{"compound": "C6H8N2O2", "space_group": "P-1", "method": "r2SCAN+rVV10", "mean atomic volume [Å³ per atom]": 8.3, "experiment": "volume 8.79 Å³/atom (150 K, diffraction)"}